formula; space group; case; method; remark; result; experiment
AgMnO2; P63/mmc; -; LDA+U; -; atomic volume 12.0 A^3/atom; -
MnHfO3; R3c; -; DFT-PBE; -; atomic volume 12.1 A^3/atom; -
HfGe2SiO8; Cmmm; +3.6% uniaxial strain along [010]; DFT-PBEsol; -; atomic volume 10.1 A^3/atom; -
ZnCdTe2; P-4m2; -; DFT-PBE; -; calculated smallest direct gap 0.655 eV; -
Pb2MgSe2Te; P-3m1; +2.4% uniaxial strain along [0001]; PET-MAD-S 1.6 (machine-learned potential); -; "strain energy 2.850 meV atom⁻¹; uniaxial stress (+ tensile, − compressive) 1.391 GPa"; -
SrNi2As2; I4/mmm; -; DFT (r2SCAN); -; density of electronic states g(E) within roughly 0.2 eV on either side of the Fermi level 0.611 states/eV per atom; -
In2Ga2SeTe3; Fmm2; +3% biaxial strain in the (100) plane; DFT (r2SCAN); -; "longest In bond length in the first coordination shell 2.841 angstrom; perpendicular strain ε_⊥ along the (100) normal -0.958 %"; -
SrTiN2; P4/nmm; at 15 GPa; DFT-PBEsol; -; "cell length a 3.759 angstrom; cell parameter along the c axis 7.335 angstrom; mass per unit volume 5.240 g/cc; mean nearest-neighbour (NN) spacing 2.004 angstrom; shortest N–neighbor distance in the first coordination shell 1.795 angstrom; longest N bond length in the first coordination shell 1.986 angstrom"; SrTiN2 (P4/nmm) at ambient pressure: a = 3.882, c = 7.701 Å (powder, diffraction)
L12 Pt3Sn; -; -; DFT-PBE; -; "density of electronic states g(E) within roughly 0.2 eV on either side of the Fermi level 0.297 states/eV per atom; average electron speed at the Fermi level 3.103 10⁵ m/s"; -
HfZr2TiO8; P-4m2; -; HSE03; -; calculated E_gap 3.47 eV; -
LaBrCl2; Pm; -; DFT-PBEsol; -; atomic volume 27.1 A^3/atom; -
GeSSe; P3m1; -; rVV10; without LO-TO splitting; highest Γ-point phonon frequency 319 cm⁻¹; -
Mg6BSi2; P-62m; -; SevenNet-l3i5 (machine-learned potential); without LO-TO splitting; highest Γ-point phonon frequency 389 cm⁻¹; -
Sr3Co2O5F2; I4/mmm; -; PBE+U; -; E_form -2.62 eV/atom; -
Mo4S3Te5; Cm; -; r2SCAN+rVV10; doubtful: the gap is so narrow that the bands may be inverted; harmonic mean of the directional hole effective masses 1.034 m_e; -
AgCu3InBi; P-6m2; -; LAK; doubtful: it includes the strain energy of another functional's geometry; E_form 0.36 eV/atom; -
SnZn3Te4; P4/mmm; at 1 GPa; DFT (r2SCAN); -; density of electronic states g(E) within roughly 0.2 eV on either side of the Fermi level 0.260 states/eV per atom; -
SnSi4C5; P3m1; -; HSE06+D3(BJ); -; calculated smallest direct gap 3.133 eV; -
SnSi5C6; R3; +1.6% biaxial strain in the (0001) plane, other dimensions held; MACE-MPA-0 (machine-learned potential); -; "strain energy 8.861 meV atom⁻¹; average in-plane normal stress (+ tensile, − compressive) 7.412 GPa"; -
SnGe; F222; -1.2% biaxial strain in the (100) plane; PET-MAD-S 1.6 (machine-learned potential); -; "strain energy 2.469 meV atom⁻¹; average in-plane normal stress (+ tensile, − compressive) -1.404 GPa"; -
Sc2TaVO8; I-4; +3% biaxial strain in the (001) plane, other dimensions held; DFT (r2SCAN); doubtful; "harmonic mean of the directional hole effective masses 2.328 m_e; strain energy 25.90 meV atom⁻¹"; -
θ-dinickel silicide; P63/mmc; -; LDA (VWN); -; density of electronic states g(E) within roughly 0.2 eV on either side of the Fermi level 0.554 states/eV per atom; -
W8CoNiSi2; P422; -1.5% biaxial strain in the (001) plane; MACE-MPA-0 (machine-learned potential); -; atomic volume 14.0 A^3/atom; -
TiMo2Te6; -; ultrathin sheet; DFT-PBE; doubtful; electron work function 4.61 eV; -